Compound	Space group	Case	expt.	Functional	Remark	Result
AlBNAs	No. 156	-	-	MACE-MPA-0 (machine-learned potential)	-	shear modulus (Hill average) 67.00 GPa; Young's modulus (Hill average) 169.1 GPa; elastic constant C11 202.8 GPa; elastic constant C12 78.28 GPa; elastic constant C13 58.14 GPa; elastic constant C33 275.3 GPa
AlWB MAB phase	-	-	-	r2SCAN	-	density of states within about 0.4 eV of the Fermi level 0.191 states/eV per atom
CuI	-	sheet, two layers, parallel, I over Cu	-	HSE03	-	ionization energy 5.41 eV
AgAuCuIn	Pmm2	1 + 1 superlattice	-	r2SCAN	-	formation energy -0.01 eV/atom
ordered Zr$_{0.5}$Ti$_{0.5}$SiN$_{2}$O	No. 1	1/1 superlattice	-	WC	-	volume 14.4 Å³/atom
tetragonal TiPbO$_{3}$	-	-	volume = 12.66 Å³/atom (90 K, diffraction)	PBEsol	doubtful: it relaxed to a cell whose proportions differ from the given one's by over 8%	volume 12.5 Å³/atom
ordered Ge$_{0.5}$Sn$_{0.5}$S$_{0.5}$Se$_{0.5}$	No. 123	-	-	LDA	-	highest zone-centre vibration of the computed cell 159.3 cm⁻¹
ZrTaGe₂	Pmmm, No. 47	-	-	PBE	-	lattice constant a 3.801 Å; lattice constant b 3.875 Å; lattice constant c 4.925 Å; density 9.555 g/cm³; mean distance to the nearest neighbour 2.714 Å; mean distance from Ta to its 4 nearest neighbours 2.714 Å
BiSbTe3	-	sheet	-	HSEsol	-	calculated band gap 1.17 eV
paraelectric LiNbO3	R-3c	-	-	PW91	doubtful	hole mass (harmonic mean over directions) 0.851 m_e
YLaCF	No. 166	4/4 superlattice	-	PBEsol	-	volume 17.3 Å³/atom
TaS$_{2}$	-	free-standing 2D crystal, bilayer, one layer rotated by 180°, S directly above S	-	optB86b-vdW	-	calculated band gap 0.00 eV
ordered In$_{0.5}$Ga$_{0.5}$S$_{0.25}$Se$_{0.75}$	No. 156	-	-	PET-OMat-S+D3(BJ) (machine-learned potential)	-	elastic constant C44 8.27 GPa
ordered Ta$_{2}$Mo$_{0.5}$W$_{0.5}$Co	No. 129	2/2 superlattice	-	EAM (force field)	-	bulk modulus 169 GPa
Fe2NiPtB4	Pm	1 + 1 superlattice	-	PET-OMat-S (machine-learned potential)	-	bulk modulus 247 GPa
ordered In$_{0.5}$Ga$_{0.5}$Se	-	free-standing 2D crystal, bilayer, one layer rotated by 180°, Se at the hollow site	-	r2SCAN+rVV10	doubtful	ionization energy 6.02 eV
SnCs$_{2}$Br$_{3}$Cl$_{3}$	No. 166	2/2 superlattice	-	PBEsol	-	formation energy -1.50 eV/atom
Mo$_{2}$WTaAs$_{2}$P$_{2}$	No. 6	1/1 superlattice	-	SevenNet-l3i5 (machine-learned potential)	-	bulk modulus 162 GPa
ordered AlAs$_{0.5}$Sb$_{0.5}$	No. 160	-	-	PBE	-	formation energy -0.29 eV/atom
SnSe2	-	sheet, two layers, parallel, Se over a deeper Se	-	r2SCAN	-	calculated smallest direct gap 1.324 eV
MoSiC$_{2}$	No. 186	-	-	r2SCAN	-	density of states within about 0.4 eV of the Fermi level 0.424 states/eV per atom
GaInO$_{3}$	No. 161	-	-	PBEsol	-	mean electron effective mass 0.18 m_e
MoNbS$_{4}$	No. 187	-	-	LDA	doubtful	density of states within about 0.4 eV of the Fermi level 0.361 states/eV per atom
ordered InSe$_{0.5}$S$_{0.5}$	-	free-standing 2D crystal, bilayer, one layer rotated by 180°, Se at the hollow site	-	PET-OMat-S+D3(BJ) (machine-learned potential)	-	binding energy of the two layers 0.295 J/m²
ZrCl	-	free-standing 2D crystal	-	PBE+D3(BJ)	-	formation energy -1.36 eV/atom
ordered HgTe$_{0.25}$S$_{0.25}$Se$_{0.5}$	No. 156	1/1 superlattice	-	r2SCAN	doubtful: it includes the strain energy of another functional's geometry	formation energy -0.23 eV/atom
GaPO$_{4}$	No. 82	-	GaPO4 (trigonal, P3121): density = 3.567 g/cm³	PBEsol	-	lattice constant a 4.933 Å; lattice constant c 7.428 Å; density 3.025 g/cm³; mean distance to the nearest neighbour 1.589 Å; mean distance from Ga to its 4 nearest neighbours 1.825 Å
TlYbSSe	No. 160	-	-	MACE-MPA-0 (machine-learned potential)	doubtful: it relaxed to a cell whose proportions differ from the given one's by over 8%	volume 25.8 Å³/atom
ordered Sn$_{0.125}$Ge$_{0.125}$Si$_{0.75}$	No. 156	1/1 superlattice	-	MS2	-	calculated band gap 0.16 eV
VTi$_{2}$ZrSi$_{2}$Ge$_{2}$	No. 47	2/2 superlattice	-	PBEsol	-	formation energy -0.48 eV/atom
MgScAu6	P-3m1	2 + 2 superlattice	-	PBE	-	density of states within about 0.4 eV of the Fermi level 0.463 states/eV per atom
CoIrNi2Cu4	Pm	1 + 1 superlattice	-	PBE	-	volume 12.0 Å³/atom